DFT results

PBEsol gives the point defect Li_Ag in EuAg4In8 (C2/m, monoclinic) (site fraction 1/8) a lattice constant a of 11.46 Å, a lattice constant b of 9.900 Å, a lattice constant c of 5.784 Å, a mean distance from the doped site to its 10 nearest neighbours of 2.912 Å and a change in volume per atom of -0.525 %. r2SCAN gives the point defect Cd_Na in K3NaCu2As2 (Pm, monoclinic) (site fraction 1/4) a lattice constant a of 6.143 Å, a lattice constant b of 5.592 Å, a lattice constant c of 6.311 Å, a mean distance from the doped site to its 14 nearest neighbours of 3.480 Å and a change in volume per atom of 0.598 %. rVV10 gives the point defect Zn_Ta in TaS2 (R-3m, rhombohedral) (site fraction 1/8) a lattice constant a of 3.451 Å, a lattice constant c of 35.62 Å, a mean distance from the doped site to its 6 nearest neighbours of 2.510 Å and a change in volume per atom of 1.119 %. Measurements on KTe (P63/mmc) find a = 5.654, c = 12.339 Å (diffraction). r2SCAN gives KTe (P63/mmc, hexagonal) a lattice constant a of 5.605 Å and a lattice constant c of 12.38 Å.